DFT results

| compound | symmetry | system | functional | remark | result | expt. |
|---|---|---|---|---|---|---|
| Li₅Pb₂ | R3̄m | - | DFT (r2SCAN) | - | magnetization M 0.00 μ_B/atom | - |
| YbCuSb₂ | P4/nmm | - | DFT (r2SCAN) | - | magnetization M 0.00 μ_B/atom | - |
| Sc₂PtGa₃ | P3m1 | - | DFT (r2SCAN) | - | enthalpy of formation -0.88 eV/atom | - |
| Heusler ScNi₂In | - | - | DFT-PBEsol | - | enthalpy of formation -0.48 eV/atom | - |
| K₂ZrMoO₆ | Fm3̄m | - | DFT (r2SCAN) | - | D_calc 4.60 g/cm^3; formation energy ΔEcp relative to the most competing phases 82 meV per atom; cohesive energy Ec 5.64 eV/atom | - |
| Rb₂Ag₂TiSe₄ | P4₂/mcm | temperature: 300 | Boltzmann equation in PET-MAD, on a structure that the potential relaxed and DFT didn't | - | Tr(κL)/3 at 300 K (BTE, ML interatomic potential) 0.68 W/(m K); lattice thermal conductivity (LTC) along the highest-LTC direction, MLFF-based BTE, 300 K 0.80 W/(m K); lattice thermal conductivity along the least conductive direction at 300 K (BTE, machine-learned potential) 0.45 W/(m K); lattice thermal conductivity anisotropy ratio κ_max/κ_min at 300 K (BTE, machine-learned potential) 1.76; MLIP-BTE average κ_lat at 300 K with no isotope scattering 0.71 W/(m K); MLIP-predicted mean relative line width of the phonon modes at 300 K from the Peierls-Boltzmann equation 4.5 % | - |
| KScOF₂ | P4/mmm | - | DFT (r2SCAN) | - | atomic volume 14.1 Å3/atom | - |
| half-Heusler LiCdP | - | - | hybrid DFT (HSE06) | - | enthalpy of formation -0.55 eV/atom | - |
| KAlF₄ | P4/mbm | - | r2SCAN+rVV10 | without LO-TO splitting | highest phonon wavenumber at q = 0 (without LO–TO splitting) 670 1/cm | - |
| TlSrCuI₄ | Pnma | - | r2SCAN+rVV10 | - | theoretical energy gap 2.47 eV | - |
| PbCl₆ | P4/mmm | - | r2SCAN+rVV10 | - | D_calc 3.42 g/cm^3; formation energy ΔEcp relative to the most competing phases 129 meV per atom; cohesive energy Ec 2.18 eV/atom | - |
| NaSn5 | Pmmm | - | DFT (r2SCAN) | - | enthalpy of formation 0.00 eV/atom | - |
| TlSmS₂ | R3̄m | - | r2SCAN+rVV10 | 4f moments left out | magnetization M 0.00 μ_B/atom | - |
| Ba₂SiP₄ | I4̄2d | - | r2SCAN+rVV10 | - | theoretical energy gap 1.08 eV | - |
| KNi2In9 | P6/mmm | - | DFT (r2SCAN) | - | enthalpy of formation -0.20 eV/atom | - |
| AgNO₃·H₂O | C2 | - | DFT (r2SCAN) | - | enthalpy of formation -0.56 eV/atom | - |
| Ba₂Cu₃P₄ | Ibam | - | DFT-PBEsol | - | full-QHA αV/3 at 300 K (PBEsol) 16.7 ×10⁻⁶ K⁻¹; fraction of the positive thermal expansion canceled by negative-Grüneisen modes at 300 K (PBEsol) 0.0 % | - |
| Ti₄CN₃ | Pm3̄m | - | PBEsol with the coupling to phonons | - | electronic heat capacity coefficient γel 10.20 mJ/(mol K²) | - |
| Ti2CN | I41/amd | - | r2SCAN, from the Fermi surface | - | directionally averaged Drude plasma energy 5.53 eV | - |
| CrB-type CaSi | Cmcm | - | DFT-PBEsol | - | intrinsic resistivity at 300 K 32.1 uOhm cm | resistivity = 282 μΩ cm (polycrystal, 273 K) |
| NaCu₃Te₂ | C2/m | - | DFT (r2SCAN) | - | εs 19.2 | - |
| GaAlCl₆ | P312 | - | r2SCAN+rVV10 | - | D_calc 2.84 g/cm^3; formation energy ΔEcp relative to the most competing phases 3 meV per atom; cohesive energy Ec 3.42 eV/atom | - |
| Zr₅Ir₃C | P6₃/mcm | - | a learned potential, quasi-harmonic to first order, on a structure that the potential relaxed and DFT didn't | - | mean linear thermal expansivity at 300 K calculated with a machine-learned force field (MLFF) 8.2 ×10⁻⁶ K⁻¹; average linear CTE (300–1000 K, MLIP) 8.6 ×10⁻⁶ K⁻¹; average Grüneisen parameter at 300 K from a machine-learning potential 2.06; constant-volume temperature derivative of pressure at 300 K from a machine-learned force field 4.55 MPa/K; αa(300 K) from a machine-learned interatomic potential 5.0 ×10⁻⁶ K⁻¹; coefficient of thermal expansion in the b direction at 300 K calculated with a machine learning interatomic potential 5.0 ×10⁻⁶ K⁻¹ | - |
| BaSrCa₂Te₄ | P6₃/mmc | - | r2SCAN+rVV10 | - | enthalpy of formation -1.97 eV/atom | - |
| Sc₅B₆ | R3̄m | - | DFT (r2SCAN) | - | magnetization M 0.09 μ_B/atom | - |
| CsF₃ | Cmcm | - | DFT (r2SCAN) | - | magnetization M 0.00 μ_B/atom | - |
| CsLiThSe₃ | Cmcm | - | hybrid DFT (HSE06) | - | theoretical minimum direct energy gap 3.20 eV | - |
| LiGaTeCl₂ | Pmn2₁ | - | hybrid DFT (HSE06) | - | theoretical energy gap 3.19 eV | - |
| TlBiO2 | C2/c | - | DFT (r2SCAN) | - | magnetization M 0.00 μ_B/atom | - |
| CsTiF₅ | P4/mmm | - | DFT-PBEsol | - | magnetization M 0.00 μ_B/atom | - |
| KNbO3 | R-3 | - | DFT (r2SCAN) | - | D_calc 3.93 g/cm^3; cohesive energy Ec 5.91 eV/atom | KNbO3 (perovskite type): density = 4.62 g/cm³ (X-ray cell volume) |
| SbBr2Cl | Cc | - | PBE+D3 | - | minimum directional electron effective mass 0.51 m0; maximum directional electron effective mass 1.01 m0; electron DOS mass 2.10 m0; energy separation to the next conduction band at the CBM 0.64 eV; minimum interband spacing to the next-higher band over near-edge electron states 0.01 eV; mh* along the lightest direction 0.42 m0 | - |